WC run on AuIn3Sn(010) (space group Cm), film 3.5 angstroms in thickness finished: electron work function = 3.93 eV
LDA run on CoNi3Si8 (space group Cmmm), neutral Si-on-Ni antisite (site 1 of 2), 24-atom host supercell finished: DOS near E_F (about ±0.4 eV) = 0.280 states/eV per atom
PBEsol run on matlockite (ClFPb) (space group P4/nmm), (100)-oriented surface, film 10.2 angstroms in thickness finished: surface energy per unit area = 0.35 J/m2
PBE run on F4MgPb (space group P4/mmm) finished: hole effective mass (harmonic mean over directions) = 1.911 m_e
PBE run on B1 scandium monosulfide(001), film 12.9 angstroms in thickness (remark: doubtful: it includes the strain energy of another functional's geometry) finished: surface energy per unit area = 0.39 J/m2
LDA run on CdCl2-type nickel chloride finished: V/N = 18.0 Å3/atom; vs experimental value: volume 20.31 Å³/atom (diffraction)
RPBE run on ReSTe(001) (space group F-43m), film 10.2 angstroms in thickness finished: electron work function = 4.51 eV
r²SCAN run on CrB, (001) film, about 9 Å thick, with W for the outermost Cr finished: electron work function = 4.34 eV
r²SCAN run on KMgP (space group Cmme), neutral H at an interstitial site, -4.5% biaxial strain in the (110) plane of the ordered structure, 24-atom supercell, referenced to the pure elements (remark: doubtful: it includes the strain energy of another functional's geometry) finished: formation energy = 1.65 eV
MACE-MPA-0 (machine-learned potential) run on FeO6RuSb2 (space group R3) finished: V/N = 13.5 Å3/atom
MEAM (force field) run on CoFe5Mn2 (space group C2/m) finished: bulk modulus K = 177 GPa
SevenNet-l3i5 (machine-learned potential) run on Si2TiZr (space group Pmn2_1) finished: minimum optical phonon frequency ω_min at the Γ point (imaginary modes negative) = 141.6 1/cm
PBEsol run on tungsten trioxide (space group P4/nmm), neutral O self-interstitial, 32-atom host supercell finished: net magnetic moment of the simulation cell (spin only) = 2.01 Bohr magnetons
mBJ run on NaO2Sc (space group R-3m), Cd atom occupying a Na lattice site, +4.5% biaxial strain in the (0001) plane, 1/7 doping finished: net magnetic moment of the simulation cell (spin only) = 1 Bohr magnetons, largest on-site spin moment = 0.351 Bohr magnetons
PBEsol run on GaInSb2 (space group Cm), Cd atom occupying a Ga lattice site (site 1 of 3), dopant: Cd, 16.7% finished: computed energy separation between the highest filled and lowest empty states = 0.000 eV
PBE run on AsIn3PSb (space group P3m1), S atom occupying an As lattice site (site 2 of 2), dopant: S, 25% (remark: doubtful) finished: net magnetic moment of the simulation cell (spin only) = 0.171 Bohr magnetons, largest on-site spin moment = 0.072 Bohr magnetons